Benchmark for Yb2Ni12P7 (P-6)

### Lattice constant a
| source | value | notes |
|---|---|---|
| DFT-PBEsol | 8.944 Å | calculated |
| r²SCAN+rVV10 | 8.96 Å | calculated |
| revPBE | 9.117 Å | calculated |
| r²SCAN+D3 | 8.937 Å | calculated |
| r²SCAN+D4 | 8.957 Å | calculated |
| PBE+U | 9.114 Å | calculated |
| r²SCANh | 8.968 Å | calculated |
| rVV10 | 9.13 Å | calculated |
| HSE06+D3 | 8.865 Å | calculated |
| PBE0 | 8.99 Å | calculated |
| DFT-PBE | 9.064 Å | calculated |
| DFT (r2SCAN) | 8.985 Å | calculated |
| hybrid DFT (HSE06) | 8.992 Å | calculated |
| DFT (LDA) | 8.86 Å | calculated |
| expt. | 9.051 Å | diffraction |

### Band gap
| source | value | notes |
|---|---|---|
| DFT (r2SCAN) | 0.00 eV | calculated |
| expt. | 0 eV | Zr2Fe12P7 type, a metal, no gap |

### Lattice constant c
| source | value | notes |
|---|---|---|
| DFT-PBE | 3.659 Å | calculated |
| DFT (LDA) | 3.567 Å | calculated |
| r²SCANh | 3.614 Å | calculated |
| hybrid DFT (HSE06) | 3.623 Å | calculated |
| DFT-PBEsol | 3.6 Å | calculated |
| revPBE+D3 | 3.565 Å | calculated |
| BLYP | 3.767 Å | calculated |
| r²SCAN+D3 | 3.603 Å | calculated |
| RPBE | 3.694 Å | calculated |
| PBE+D3 | 3.598 Å | calculated |
| B3LYP | 3.704 Å | calculated |
| PBE0 | 3.614 Å | calculated |
| rVV10 | 3.699 Å | calculated |
| DFT (r2SCAN) | 3.629 Å | calculated |
| expt. | 3.658 Å | diffraction |

### Volume
| source | value | notes |
|---|---|---|
| revPBE | 12.63 Å³/atom | calculated |
| DFT-PBEsol | 11.88 Å³/atom | calculated |
| PBE+D3 | 11.91 Å³/atom | calculated |
| DFT (r2SCAN) | 12.08 Å³/atom | calculated |
| r²SCAN+D4 | 11.96 Å³/atom | calculated |
| PBE0 | 12.04 Å³/atom | calculated |
| HSE06+D3 | 11.52 Å³/atom | calculated |
| B3LYP | 12.72 Å³/atom | calculated |
| DFT-PBE | 12.4 Å³/atom | calculated |
| r²SCAN+rVV10 | 11.96 Å³/atom | calculated |
| hybrid DFT (HSE06) | 12.08 Å³/atom | calculated |
| DFT (LDA) | 11.55 Å³/atom | calculated |
| r²SCANh | 11.99 Å³/atom | calculated |
| PBE+U | 12.79 Å³/atom | calculated |
| expt. | 12.36 Å³/atom | diffraction |